HSE12 gives monoclinic Ag$_{2}$CdGeTe$_{2}$Se$_{2}$ (space group C2, No. 5) (+1.5% equibiaxial strain in (100), other strain components zero) a calculated band gap of 0.93 eV.
SCAN0 predicts that Al2TeSSe (space group Cc) has a calculated band gap of 4.23 eV.
vdW-DF3-opt1 gives trigonal MgZn$_{2}$N$_{2}$ (space group P-3m1, No. 164) (+1% (0001) biaxial strain) a calculated band gap of 0.30 eV.
DFT-PBEsol predicts that monoclinic Fr$_{2}$Cs$_{3}$NaH$_{6}$ (space group Cm, No. 8) has a calculated band gap of 1.80 eV.
optB88-vdW predicts that rhombohedral Sn$_{2}$ZrSe$_{6}$ (space group R-3, No. 148) (-3.6% equibiaxial strain in (0001), other strain components zero) (remark: doubtful: the gap is so narrow that the bands may be crossed or inverted) has a calculated band gap of 0.12 eV.
HSEsol gives tetragonal Ir$_{5}$Ag (space group P4/mmm, No. 123) a calculated band gap of 0.00 eV.
rVV10 gives trigonal ordered VTe$_{0.5}$Se$_{1.5}$ (space group P-3m1, No. 164) a calculated band gap of 0.00 eV.
DSH predicts that monoclinic CsRb$_{2}$InBr$_{4}$ (space group P2/m, No. 10) has a calculated band gap of 5.44 eV.
hybrid DFT (HSE06) predicts that Li3Lu2ScPt3Sn3 (space group Imm2) has a calculated band gap of 1.02 eV.
vdW-DF predicts that trigonal Ga$_{4}$Al$_{4}$TeSe$_{7}$ (space group P3m1, No. 156) (-1% [11-20] uniaxial strain) has a calculated band gap of 0.84 eV.
optB88-vdW predicts that Fe3Ge (space group Fm-3m) has a calculated band gap of 0.00 eV.
PBEsol+DMFT gives trigonal W$_{3}$MoC$_{2}$Si$_{2}$ (space group P3m1, No. 156) a calculated band gap of 0.00 eV.
rVV10 gives hexagonal tin selenide (SnSe) (space group P6$_{3}$mc, No. 186) (at the lattice parameters of GeSe) a calculated band gap of 0.00 eV. Measurements on unstrained SnSe (orthorhombic (GeS-type, Pnma)) find a band gap of 0.99 eV (single crystal, 20 K, x-polarised optical absorption).
OFR2 gives orthorhombic NbTaAl (space group Imma, No. 74) a calculated band gap of 0.00 eV.
DFT (LDA) gives AlB2-type chromium diboride (strained +2.25% in shear between [1-100] and [11-20]) a calculated band gap of 0.00 eV. When unstrained CrB2 (P6/mmm) is measured, the band gap is 0 eV (a metal, no gap).
hybrid DFT (HSE06) predicts that CaSc2TiO6 (space group R3) has a calculated band gap of 5.21 eV.